Simulation summary

- TiGe2F8 in Pc: r²SCAN+rVV10 average volume per atom 13.9 Å^3/atom
- MgSiB2 in P42/mmc: DFT (r2SCAN) average volume per atom 11.9 Å^3/atom
- TaSbO5 in P21/c: DFT (r2SCAN) average volume per atom 11.8 Å^3/atom
- KCa15Sb8 in P4mm: r²SCAN+rVV10 average volume per atom 31.7 Å^3/atom
- SnSi2N4 in Fd-3m: DFT (r2SCAN) average volume per atom 9.8 Å^3/atom
- FeO in I4/mmm: r²SCAN+U+rVV10 average volume per atom 10.2 Å^3/atom [experiment: FeO (R-3m): volume = 10.05 Å³/atom (10 K, diffraction)]
- Ac2Si2S7 in P21/c: DFT (r2SCAN) average volume per atom 24.2 Å^3/atom
- Lu2Cr2WO12 in Fddd: DFT (r2SCAN) average volume per atom 14.1 Å^3/atom
- Ca12Cr11TaO48 in C222: r²SCAN+U average volume per atom 13.8 Å^3/atom
- Sc8ZrN9 in I4/mmm: DFT (r2SCAN) average volume per atom 11.4 Å^3/atom
- Ag2Te3O8 in P21/c: DFT (r2SCAN) average volume per atom 15.1 Å^3/atom
- Na3Ga3SiSe8 in P4/nbm: DFT (r2SCAN) average volume per atom 25.0 Å^3/atom